{"formula": "monoclinic ordered InAs0.125P0.375Sb0.5", "sg": "C2", "xc": "PET-OMAD-S (machine-learned potential)", "volume [Å³/atom]": 29.9}
{"formula": "monoclinic intermetallic WIr2", "sg": "C2/m", "xc": "BEEF-vdW", "volume [Å³/atom]": 15.1}
{"formula": "Nb6PdPt", "sg": "Pm-3", "xc": "OFR2", "volume [Å³/atom]": 17.0}
{"formula": "hexagonal intermetallic Mn5Au", "sg": "P-62m", "xc": "optB88-vdW", "remark": "doubtful", "volume [Å³/atom]": 14.5}
{"formula": "tetragonal intermetallic HfZrAg", "sg": "I4mm", "xc": "GGA-PBEsol", "volume [Å³/atom]": 20.2}
{"formula": "rutile WO2", "case": "at 1.5 gigapascals", "experiment": "WO2 (P21/c) at ambient pressure: volume = 11.09 Å³/atom (diffraction)", "xc": "SCAN", "volume [Å³/atom]": 10.9}
{"formula": "tetragonal intermetallic LaRuSn", "sg": "P4/nmm", "xc": "GGA-PBEsol", "volume [Å³/atom]": 24.4}
{"formula": "trigonal HfLaPO6", "sg": "P312", "xc": "GGA-PBEsol", "volume [Å³/atom]": 12.5}